First-principles data

| crystal | space group | system | functional | remark | result | expt. |
|---|---|---|---|---|---|---|
| K2HgGeI6 | R3 | Cd substituting for Hg, 1 in 4 | DD-RSH-CAM | - | computed maximum gap around the Fermi energy 3.197 eV; computed energy gap between occupied and unoccupied states 3.197 eV | - |
| TiPbO4 | I4_1md | neutral Ti vacancy, 24-atom simulation cell | DD-RSH-CAM | doubtful | computed maximum gap around the Fermi energy 1.294 eV; computed energy gap between occupied and unoccupied states 1.294 eV | - |
| ZnCN2 | C2 | Ge on the C site, 1 in every 8 substituted | PBEsol | - | computed maximum gap around the Fermi energy 2.332 eV; computed energy gap between occupied and unoccupied states 2.332 eV | undoped ZnCN2 (I-42d): band gap = 4.32 eV (indirect gap) |
| ordered Sb2S0.5Te2.5 | Pm | As on the Te site (site 2 of 5), 1 in every 20 substituted | MGGAC | - | computed maximum gap around the Fermi energy 0.598 eV; computed energy gap between occupied and unoccupied states 0.000 eV | - |
| RbMgCl3 | Pm-3m | Cu substituting for Mg, 1 in 7 | PBEsol | - | computed maximum gap around the Fermi energy 3.386 eV; computed energy gap between occupied and unoccupied states 0.000 eV | - |
| SnGe5Se3Te3 | Cm | In on the Ge site (site 2 of 5), 6.67% In-doped | HSE06 | - | computed maximum gap around the Fermi energy 0.301 eV; computed energy gap between occupied and unoccupied states 0.000 eV | - |
| ordered Ga1.5Al1.5BP4 | R3m | Se on the P site (site 1 of 8), 1 in every 24 substituted | SCAN+rVV10 | doubtful | computed maximum gap around the Fermi energy 0.343 eV | - |
| CsAuNH3 | C2/c | Rb on the Cs site, 1 in every 8 substituted | HSE06 | - | computed maximum gap around the Fermi energy 0.993 eV; computed energy gap between occupied and unoccupied states 0.993 eV | - |
| ordered KNaSe0.5Te0.5 | P4mm | - | HSE06 | - | computed maximum gap around the Fermi energy 2.714 eV; computed energy gap between occupied and unoccupied states 2.714 eV | - |
| YScN2 | P2/m | P on the N site (site 2 of 4), 1 in every 12 substituted | HSE06 | - | computed maximum gap around the Fermi energy 0.529 eV; computed energy gap between occupied and unoccupied states 0.529 eV | - |
| ordered Cd0.5Hg0.125Zn0.375Se | P3m1 | Sb on the Se site (site 4 of 8), 1 in every 24 substituted | r²SCAN+D3(BJ)-ATM | doubtful: the moment doesn't fit the electron count, so bands are partly filled on this k-mesh | computed maximum gap around the Fermi energy 0.318 eV; computed energy gap between occupied and unoccupied states 0.000 eV | - |
| HgZn3S3Se | P3m1 | - | PBEsol | - | computed maximum gap around the Fermi energy 0.421 eV; computed energy gap between occupied and unoccupied states 0.421 eV | - |
| LiNbO3-type ZnPbO3 | R3c | - | B1WC | - | computed maximum gap around the Fermi energy 1.002 eV; computed energy gap between occupied and unoccupied states 1.002 eV | - |
| ScAlO3 perovskite | Pnma | Br on the O site (site 1 of 2), 1 in every 24 substituted | SOGGA11 | doubtful: the cell, or its vacuum, may be too small for this result | computed maximum gap around the Fermi energy 4.065 eV; computed energy gap between occupied and unoccupied states 0.363 eV | - |
| Ga2Al5P5As2 | Cm | Cd on the Ga site (next to 3 As and 1 P), 16.7% Cd-doped | r2SCAN | - | computed maximum gap around the Fermi energy 1.380 eV; computed energy gap between occupied and unoccupied states 0.000 eV | - |
| Cs2N3Br | P4/mbm | - | GW (G0W0@r²SCAN) | - | computed maximum gap around the Fermi energy 6.283 eV; computed energy gap between occupied and unoccupied states 6.283 eV | - |
| 6H-SiC | P63mc | - | RS-DDH | - | computed maximum gap around the Fermi energy 3.029 eV; computed energy gap between occupied and unoccupied states 3.029 eV | band gap = 3.05 eV (6H) |
| Si5C3 | I-42m | neutral C vacancy (site 2 of 2), 40-atom simulation cell | DD-RSH-CAM | - | computed maximum gap around the Fermi energy 0.717 eV; computed energy gap between occupied and unoccupied states 0.717 eV | - |
| wolframite-type GaTaO4 | - | - | DD-r²SCANH | - | computed maximum gap around the Fermi energy 5.983 eV; computed energy gap between occupied and unoccupied states 5.983 eV | band gap = 4.61 eV (powder, diffuse reflectance) |
| rock-salt GaN | Fm-3m | Na on the Ga site, 1 in every 27 substituted | r2SCAN | - | computed maximum gap around the Fermi energy 1.536 eV; computed energy gap between occupied and unoccupied states 0.000 eV | undoped GaN (P63mc): band gap = 3.4 eV (bulk) |
| SnS2 | R-3m | Ca on the Sn site (site 2 of 2), 1 in every 12 substituted | MS0 | doubtful: the cell, or its vacuum, may be too small for this result | computed maximum gap around the Fermi energy 0.845 eV; computed energy gap between occupied and unoccupied states 0.493 eV | SnS2 (P-3m1): band gap = 2.28 eV (single crystal, p-type, halogen-free vapor transport, 5% excess sulfur) |
| ordered Mg0.375Cd0.5Zn0.125O | Pmm2 | neutral Mg vacancy (site 2 of 2), 32-atom simulation cell | HSE06 | doubtful: the moment doesn't fit the electron count, so bands are partly filled on this k-mesh | computed maximum gap around the Fermi energy 0.745 eV; computed energy gap between occupied and unoccupied states 0.000 eV; total magnetization of the cell 1.5 Bohr magnetons; maximum local spin moment 0.217 Bohr magnetons | - |
| NaHf2N3 | P-3m1 | Ag on the Na site, 1 in every 4 substituted | r2SCAN | - | computed maximum gap around the Fermi energy 1.983 eV; computed energy gap between occupied and unoccupied states 1.983 eV | - |
| PtPbBi6I12 | R-3 | - | r²SCAN+D3(BJ) | - | computed maximum gap around the Fermi energy 1.440 eV; computed energy gap between occupied and unoccupied states 1.440 eV | - |
| KMnCO3F | P-6c2 | neutral K vacancy, 42-atom cell | TM | not the ground state | computed maximum gap around the Fermi energy 1.878 eV; computed energy gap between occupied and unoccupied states 0.000 eV | - |
| In2TiO5 | Cmcm | neutral In vacancy, 48-atom simulation cell | PBEsol | doubtful | computed maximum gap around the Fermi energy 2.211 eV | - |
| Sr3Bi2S4Te2 | R-3m | - | ωB97X | - | computed maximum gap around the Fermi energy 5.597 eV; computed energy gap between occupied and unoccupied states 5.597 eV | - |
| LaGaSe2 | Pm | Te on the Se site (next to 1 Ga), 12.5% Te-doped | M08-HX | doubtful: differences from other cells or methods may come from unequal k-meshes, smearings or other settings | computed maximum gap around the Fermi energy 3.004 eV; computed energy gap between occupied and unoccupied states 3.004 eV | - |
| Mg3Pb3P2TeO14 | P321 | N on the O site (site 3 of 3), 1 in every 28 substituted | HSE06 | - | computed maximum gap around the Fermi energy 2.448 eV; computed energy gap between occupied and unoccupied states 2.448 eV; total magnetization of the cell 1 Bohr magnetons; maximum local spin moment 0.575 Bohr magnetons | undoped Mg3Pb3P2TeO14 (trigonal, P321): band gap = 4.96 eV |
| BaCa2Ti2H14 | I4/mmm | neutral Ti vacancy, 38-atom simulation cell | HSE06 | - | computed maximum gap around the Fermi energy 2.729 eV; computed energy gap between occupied and unoccupied states 2.729 eV | - |
| CuZn2AlTe4 | I-42m | - | B3LYP | - | computed maximum gap around the Fermi energy 2.238 eV; computed energy gap between occupied and unoccupied states 2.238 eV | - |
| BeCd3Zn2Te6 | P1 | neutral Zn vacancy (site 2 of 2), 24-atom simulation cell | PBEsol | - | computed maximum gap around the Fermi energy 1.177 eV; computed energy gap between occupied and unoccupied states 0.000 eV | - |